Calculated properties

Compound	Space group	Method	Remark	Result	measured
I4/mmm In(101) on I4/mcm Mo2B(101), fit 3	-	r²SCAN+rVV10	-	separation work 2.83 J/m^2; shortest interfacial contact distance 2.40 Å; ΔΦ (In relative to Mo2B) -0.0967 eV	-
Ta3B2(100) on top of Cu(100), coincidence cell 4	-	r²SCAN+rVV10	-	separation work 4.37 J/m^2; shortest interfacial contact distance 2.01 Å; ΔΦ (Ta3B2 relative to Cu) -0.854 eV	-
orthorhombic ZnGeN2	Pna21	r²SCAN+rVV10	-	mean atomic volume 11.3 A^3/atom	volume 11.40 Å³/atom (diffraction)
YAlO3(110) on top of rhombohedral Al2O3(01-12)	-	r²SCAN+rVV10	-	separation work 2.35 J/m^2; shortest interfacial contact distance 1.77 Å; interface dipole barrier -0.839 eV	-
NiSb(10-10) on top of AlP(110), coincidence cell 4	-	r²SCAN+rVV10	this method failed a lab check: work of separation	separation work 0.847 J/m^2	-
NiS(10-11) on top of PbF4(001)	-	r²SCAN+rVV10	-	shortest interfacial contact distance 1.80 Å; interface dipole barrier -2.99 eV	-
NbB2(10-11) on Ca3SnO(110)	-	r²SCAN+rVV10 with HSE06 band edges	this method failed a lab check: a barrier's change between two metals on one substrate	Schottky barrier Φ_n 0.707 eV; Schottky barrier Φ_p -0.466 eV	-
orthorhombic perovskite BaTiO3(100)/Sr3V2O8(0001) heterointerface	-	r²SCAN+rVV10 with HSE06 band edges	-	ΔE_v (BaTiO3 relative to Sr3V2O8) 0.483 eV; ΔE_c (BaTiO3 relative to Sr3V2O8) -1.23 eV	-
Ta2Ni(211) on top of Nb5Te4(100)	-	r²SCAN+rVV10	-	separation work 2.19 J/m^2; shortest interfacial contact distance 2.50 Å; ΔΦ (Ta2Ni relative to Nb5Te4) 0.238 eV	-
P63/mmc LiNbO2(0001) on Fm-3m KI(100)	-	r²SCAN+rVV10	-	separation work 0.570 J/m^2; shortest interfacial contact distance 2.58 Å; interface dipole barrier -1.57 eV	-
P6/mmm ZrB2(0001) on Pm-3m TaIr3(111)	-	r²SCAN+rVV10	-	separation work 6.24 J/m^2; shortest interfacial contact distance 2.24 Å; ΔΦ (ZrB2 relative to TaIr3) 0.732 eV	-
Au(110) on top of ZnGa2O4(110), coincidence cell 3	-	r²SCAN+rVV10	this method failed a lab check: work of separation	separation work 0.999 J/m^2	-
CaIr on amorphous ZrO2	-	DFT-r2SCAN	a learned potential made the glass; this method failed a lab check: effective work function on HfO₂	EWF 3.60 eV	-
P4/nmm WO3(001) on F-43m BN(110)	-	r²SCAN+rVV10	-	separation work 0.499 J/m^2; shortest interfacial contact distance 1.56 Å; interface dipole barrier -1.26 eV	-
Cu(100) on top of TbN(100)	-	r²SCAN+rVV10	this method failed a lab check: work of separation	separation work 1.95 J/m^2	-
LuPd(100) on FeS2(100)	-	r²SCAN+rVV10 with HSE06 band edges	this method failed a lab check: a barrier's change between two metals on one substrate	Schottky barrier Φ_n 0.519 eV; Schottky barrier Φ_p 1.72 eV	-
Ge/GaAs0.625P0.25Sb0.125 heterojunction grown on MgS(110)	-	HSE06 + spin-orbit coupling	this method failed a lab check: barrier for electrons	ΔE_c (GaAs0.625P0.25Sb0.125 relative to Ge) 0.129 eV	-
Ta3AlC2(0001) on top of cubic TaN(100), coincidence cell 2	-	r²SCAN+rVV10	-	separation work 3.67 J/m^2; shortest interfacial contact distance 2.20 Å; ΔΦ (Ta3AlC2 relative to TaN) 1.95 eV	-
B1 CaO	-	r²SCAN+rVV10	-	work of adhesion to Ag(111) (r2SCAN+rVV10) 0.73 J/m^2; excess energy per unit area of the interface with silver (111) at the r²SCAN+rVV10 level 1.38 J/m^2; adhesion-to-cohesion ratio for contact with silver (111) at the r²SCAN-rVV10 level 0.31	-
Hf5Sb4	I4/m	DFT-r2SCAN	-	calculated band gap 0.00 eV	-
ZrSi2(021) on top of CsAu(110)	-	r²SCAN+rVV10	this method failed a lab check: work of separation	separation work 1.02 J/m^2	-
Ca(OH)2 on PtSe2	-	r²SCAN+rVV10 with HSE06 band edges	-	ΔE_c (Ca(OH)2 relative to PtSe2) 3.03 eV	-
Pt(001)/LiNbO3(11−20) interface	-	r²SCAN+rVV10	-	metal–substrate distance 1.82 Å	-
Sc3InN(110) on top of Cu2GeSe3(010)	-	r²SCAN+rVV10	-	shortest interfacial contact distance 2.56 Å; interface dipole barrier -2.19 eV	-